## AgBS2 (#122)
PBE results
lattice parameter a: 5.491 Å
c lattice constant: 8.679 Å
theoretical density: 4.639 g/cm³
average nearest-neighbor distance: 2.109 Å

## AgAuCd2Bi2 (R3m)
PBE results
lattice parameter a: 4.831 Å
c lattice constant: 23.58 Å
theoretical density: 9.907 g/cm³
average nearest-neighbor distance: 2.952 Å
shortest bond length from Au to its first coordination sphere: 2.952 Å
maximum distance from Au to its first-shell neighbors: 2.958 Å

## AgCuCl2 (#166), under an applied pressure of 8 GPa
PBEsol results
lattice parameter a: 3.390 Å
c lattice constant: 19.33 Å
theoretical density: 6.275 g/cm³
average nearest-neighbor distance: 2.475 Å
shortest bond length from Cu to its first coordination sphere: 2.411 Å
maximum distance from Cu to its first-shell neighbors: 2.411 Å

## HfZrTiN3 (P3m1), +1% uniaxial strain along [0001]
PBEsol results
lattice parameter a: 3.128 Å
c lattice constant: 7.712 Å
theoretical density: 9.137 g/cm³
average nearest-neighbor distance: 2.193 Å
shortest bond length from Zr to its first coordination sphere: 2.253 Å
maximum distance from Zr to its first-shell neighbors: 2.285 Å

## KLaCr2O6 (#123), under an applied pressure of 4 GPa
PBE results
lattice parameter a: 3.853 Å
c lattice constant: 7.518 Å
theoretical density: 5.625 g/cm³
average nearest-neighbor distance: 2.045 Å
shortest bond length from O to its first coordination sphere: 1.812 Å
maximum distance from O to its first-shell neighbors: 1.947 Å

## Na4SnO4 (#2), [001] axis strained uniaxially by -3%
PBEsol results
lattice parameter a: 5.921 Å
b-axis lattice constant: 5.929 Å
c lattice constant: 8.582 Å
theoretical density: 3.424 g/cm³
average nearest-neighbor distance: 2.124 Å
shortest bond length from Na to its first coordination sphere: 2.272 Å

## Fe3NiB2 (Fmm2)
PBEsol results
lattice parameter a: 4.164 Å
b-axis lattice constant: 7.036 Å
c lattice constant: 7.094 Å
theoretical density: 7.920 g/cm³
average nearest-neighbor distance: 2.118 Å
shortest bond length from B to its first coordination sphere: 2.082 Å

## ordered KTa0.5Nb0.5O3 (#123), [001] axis strained uniaxially by -1.2%
PBE results
lattice parameter a: 4.033 Å
c lattice constant: 7.955 Å
theoretical density: 5.750 g/cm³
average nearest-neighbor distance: 2.167 Å
shortest bond length from Nb to its first coordination sphere: 1.988 Å
maximum distance from Nb to its first-shell neighbors: 2.017 Å

## Y2RhZn (#123), -1.5% (001) biaxial strain
PBE results
lattice parameter a: 3.453 Å
c lattice constant: 7.133 Å
theoretical density: 6.756 g/cm³
average nearest-neighbor distance: 3.000 Å
shortest bond length from Y to its first coordination sphere: 2.976 Å
maximum distance from Y to its first-shell neighbors: 3.732 Å

## Mg2ZnO3 (#164)
LDA results
lattice parameter a: 2.963 Å
c lattice constant: 7.223 Å
theoretical density: 4.899 g/cm³
average nearest-neighbor distance: 2.083 Å
shortest bond length from Mg to its first coordination sphere: 2.073 Å
maximum distance from Mg to its first-shell neighbors: 2.089 Å

## sidorenkite (Na3MnCPO7), [001] axis strained uniaxially by -2%
PBEsol results
lattice parameter a: 5.189 Å
b-axis lattice constant: 6.762 Å
c lattice constant: 8.792 Å
theoretical density: 3.002 g/cm³
average nearest-neighbor distance: 1.683 Å
shortest bond length from P to its first coordination sphere: 1.546 Å
observed: Na3MnCPO7 (P21/m): a = 8.986, b = 6.736, c = 5.16 Å (300 K, powder X-ray diffraction, on the paper's own axes); unstrained Na3MnCPO7 (sidorenkite, P21/m): density 2.98 g/cm³ (X-ray cell)

## Sr2HfTiO6 (P4/mmm)
PBEsol results
lattice parameter a: 5.640 Å
c lattice constant: 4.019 Å
theoretical density: 6.463 g/cm³
average nearest-neighbor distance: 2.137 Å
shortest bond length from Sr to its first coordination sphere: 2.820 Å
maximum distance from Sr to its first-shell neighbors: 2.831 Å

## ScFe10Si2 (#71)
PBE results
lattice parameter a: 4.717 Å
b-axis lattice constant: 8.182 Å
c lattice constant: 8.260 Å

## PdCrO2 (#12)
PBEsol results
lattice parameter a: 4.858 Å
b-axis lattice constant: 2.927 Å
c lattice constant: 6.278 Å
theoretical density: 7.306 g/cm³
average nearest-neighbor distance: 1.966 Å
lattice angle β of the conventional cell: 104.2 deg

## Ni8GeSi7 (Cm)
PBEsol results
lattice parameter a: 11.12 Å
b-axis lattice constant: 6.666 Å
c lattice constant: 5.175 Å
theoretical density: 6.399 g/cm³
average nearest-neighbor distance: 2.273 Å
lattice angle β of the conventional cell: 90.07 deg

## Ti3W2Al11 (#99), [110] axis strained uniaxially by -0.8%
PBEsol results
lattice parameter a: 3.827 Å
c lattice constant: 16.51 Å
theoretical density: 5.549 g/cm³
average nearest-neighbor distance: 2.695 Å
shortest bond length from Al to its first coordination sphere: 2.695 Å
maximum distance from Al to its first-shell neighbors: 2.872 Å

## KCr4F13 (#82)
PBE+U results
lattice parameter a: 9.213 Å
c lattice constant: 5.130 Å

## AlB5N6 (#8)
LDA results
lattice parameter a: 13.81 Å
b-axis lattice constant: 2.615 Å
c lattice constant: 4.301 Å
theoretical density: 3.530 g/cm³
average nearest-neighbor distance: 1.567 Å
lattice angle β of the conventional cell: 90.24 deg

## FeNiO2 (C2/m), -1.5% uniaxial strain along [010]
PBEsol results
lattice parameter a: 5.368 Å
b-axis lattice constant: 2.799 Å
c lattice constant: 5.012 Å
theoretical density: 6.738 g/cm³
average nearest-neighbor distance: 2.068 Å
shortest bond length from Ni to its first coordination sphere: 2.082 Å

## YbMg2Sb2 (#164), -1.5% (0001) biaxial strain
PBEsol results
lattice parameter a: 4.555 Å
c lattice constant: 7.482 Å
theoretical density: 5.746 g/cm³
average nearest-neighbor distance: 2.883 Å
shortest bond length from Mg to its first coordination sphere: 2.809 Å
maximum distance from Mg to its first-shell neighbors: 2.924 Å
observed: unstrained YbMg2Sb2 (P-3m1): a = 4.65, c = 7.54 Å (X-ray diffraction)

## HfZr4CN4 (R-3m)
LDA results
lattice parameter a: 3.212 Å
c lattice constant: 39.35 Å
theoretical density: 8.664 g/cm³
average nearest-neighbor distance: 2.257 Å
shortest bond length from Zr to its first coordination sphere: 2.258 Å
maximum distance from Zr to its first-shell neighbors: 2.300 Å

## Cs2PdC2 (#164)
PBE results
lattice parameter a: 5.740 Å
c lattice constant: 5.307 Å
theoretical density: 4.345 g/cm³
average nearest-neighbor distance: 2.257 Å
shortest bond length from Pd to its first coordination sphere: 2.018 Å
maximum distance from Pd to its first-shell neighbors: 2.018 Å
observed: a = 5.624 Å (X-ray powder diffraction)

## Eu3Al2As4 (#15)
PBE+U results
lattice parameter a: 13.52 Å
b-axis lattice constant: 10.47 Å
c lattice constant: 6.817 Å
lattice angle β of the conventional cell: 90.10 deg

## Fe3P2O10 (C2/m), -1% uniaxial strain along [100]
PBE results
lattice parameter a: 13.49 Å
b-axis lattice constant: 5.258 Å
c lattice constant: 5.183 Å
theoretical density: 3.743 g/cm³
average nearest-neighbor distance: 1.655 Å
shortest bond length from Fe to its first coordination sphere: 1.864 Å

## CaGaGeH (#156), +2% (0001) biaxial strain
PBE results
lattice parameter a: 4.238 Å
c lattice constant: 4.737 Å
theoretical density: 4.134 g/cm³
shortest bond length from Ca to its first coordination sphere: 2.468 Å
maximum distance from Ca to its first-shell neighbors: 2.468 Å
strain perpendicular to the (0001) plane: -1.160 %
observed: unstrained CaGaGeH (P3m1): a = 4.151, c = 4.8 Å (diffraction)

## ordered BaZr0.5Ti0.5O3 (#123), under an applied pressure of 16 GPa
PBEsol results
lattice parameter a: 3.997 Å
c lattice constant: 7.931 Å
theoretical density: 6.680 g/cm³
average nearest-neighbor distance: 2.121 Å
shortest bond length from Ba to its first coordination sphere: 2.766 Å
maximum distance from Ba to its first-shell neighbors: 2.865 Å

## NbMo3S8 (Pmm2)
r2SCAN+D3(BJ) results
lattice parameter a: 3.215 Å
b-axis lattice constant: 12.16 Å
c lattice constant: 5.570 Å
theoretical density: 4.858 g/cm³
average nearest-neighbor distance: 2.410 Å
shortest bond length from Mo to its first coordination sphere: 2.404 Å

## GeC3Si6 (#8), +1% (001) biaxial strain
PBEsol results
lattice parameter a: 11.50 Å
b-axis lattice constant: 3.367 Å
c lattice constant: 8.438 Å
theoretical density: 3.222 g/cm³
average nearest-neighbor distance: 1.905 Å
shortest bond length from C to its first coordination sphere: 1.585 Å

## HfP2S6 (#43), +0.5% (001) biaxial strain
r2SCAN results
lattice parameter a: 8.012 Å
b-axis lattice constant: 11.48 Å
c lattice constant: 21.63 Å
theoretical density: 2.889 g/cm³
average nearest-neighbor distance: 2.077 Å
shortest bond length from S to its first coordination sphere: 2.013 Å

## FeI3O9 (P63), +2.4% uniaxial strain along [0001]
PBE results
remark: not the ground state
lattice parameter a: 9.286 Å
c lattice constant: 5.540 Å
theoretical density: 4.661 g/cm³
average nearest-neighbor distance: 1.851 Å
shortest bond length from O to its first coordination sphere: 1.801 Å
maximum distance from O to its first-shell neighbors: 2.042 Å
observed: unstrained FeI3O9 (phase not stated): density 4.8 g/cm³ (293 K)

## TiPtS4 (#10), under an applied pressure of 6 GPa
PBEsol results
lattice parameter a: 5.099 Å
b-axis lattice constant: 3.426 Å
c lattice constant: 5.630 Å
theoretical density: 6.273 g/cm³
average nearest-neighbor distance: 2.384 Å
average of the 6 shortest interatomic distances from the Ti site: 2.398 Å

## AuTe2I (#51), -3% (001) biaxial strain
PBEsol results
lattice parameter a: 12.02 Å
b-axis lattice constant: 3.957 Å
c lattice constant: 4.890 Å
theoretical density: 8.267 g/cm³
average nearest-neighbor distance: 2.821 Å
shortest bond length from I to its first coordination sphere: 3.228 Å
observed: AuTe2I (Pmma): a = 12.579, b = 4.056, c = 4.741 Å (diffraction, on the paper's own axes)